Simulation summary

When MgSc7 [P-6m2] (-2.4% biaxial strain in the (0001) plane) is calculated with DFT-LDA, the mean atomic volume is 21.7 Å3/atom.

We ran r2SCAN meta-GGA on LaScO3 [P3m1] (at 3 GPa) and found that its mean atomic volume is 13.6 Å3/atom. In experiments on LaScO3 (Pnma) at ambient pressure, the volume is 13.31 Å³/atom (diffraction).

When PbNaI₃ [Pm3̄m] is calculated with DFT (PBE), the mean atomic volume is 51.4 Å3/atom.

When 1T-VLiS₂ is calculated with SevenNet-l3i5 (machine-learned potential), the mean atomic volume is 15.2 Å3/atom. In the lab, it shows a volume of 15.19 Å³/atom (diffraction).

We ran SevenNet-l3i5 (machine-learned potential) on GaInScN₃ [I4mm] and found that its mean atomic volume is 11.6 Å3/atom.

When Cd2STe [P-4m2] is calculated with Stillinger-Weber (force field), the mean atomic volume is 29.1 Å3/atom.

We ran PET-MAD-S 1.6 (machine-learned potential) on WTi [Cmmm] (+3% uniaxial strain along [010]) and found that its mean atomic volume is 16.3 Å3/atom.

We ran DFT (PBE) on Ti₂SrBaO₆ [Pmm2] and found that its mean atomic volume is 12.9 Å3/atom.

When Al₂Ag₂Sr [I4/mmm] is calculated with DFT-LDA, the mean atomic volume is 21.0 Å3/atom.

When Ta₂LiKO₆ [Cmmm] is calculated with DFT (PBE), the mean atomic volume is 12.7 Å3/atom.

When SiGe [P-6m2] (-1% biaxial strain in the (10-10) plane) is calculated with DFT-LDA, the mean atomic volume is 20.3 Å3/atom.

When Cd2Zn3Se4Te [Imm2] (-1.5% biaxial strain in the (001) plane) is calculated with DFT (PBE), the mean atomic volume is 26.8 Å3/atom.

When epsilon-FeSi is calculated with PET-OMAD-S (machine-learned potential), the mean atomic volume is 10.7 Å3/atom.

When SnTiS₄ [P2/m] (at 4 GPa) is calculated with PBE+D3(BJ), the mean atomic volume is 18.8 Å3/atom.

We ran DFT (PBE) on TiHfPb₂O₆ [Pmm2] (+0.5% biaxial strain in the (001) plane) and found that its mean atomic volume is 13.9 Å3/atom.

We ran DFT (PBE) on Ni₃Nb₂Ta [Pmma] and found that its mean atomic volume is 14.4 Å3/atom.

When Mo₂Ti₂CN [I4̄m2] (at 12 GPa) is calculated with DFT (PBEsol), the mean atomic volume is 11.7 Å3/atom.

When NbReGe2Si2 [Cm] (+0.5% biaxial strain in the (001) plane) is calculated with DFT (PBEsol), the mean atomic volume is 14.5 Å3/atom.

We ran r2SCAN meta-GGA on Mg₄SSe₃ [P3m1] and found that its mean atomic volume is 25.2 Å3/atom.

We ran DFT (PBEsol) on Zn₃CdSeTe₃ [P3m1] (at 3 GPa) and found that its mean atomic volume is 26.5 Å3/atom.

We ran DFT (PBEsol) on TiNbV2N4 [P3m1] and found that its mean atomic volume is 10.8 Å3/atom.

We ran MACE-MPA-0 (machine-learned potential) on Sn₈NiPd [C222] and found that its mean atomic volume is 24.0 Å3/atom.

We ran DFT-LDA on SnCu [P6/mmm] and found that its mean atomic volume is 18.2 Å3/atom. In experiments on SnCu (P63/mmc), the volume is 19.33 Å³/atom (diffraction).

When CdZnSe₂ [P3m1] (+2.4% biaxial strain in the (0001) plane) is calculated with DFT (PBE), the mean atomic volume is 27.3 Å3/atom.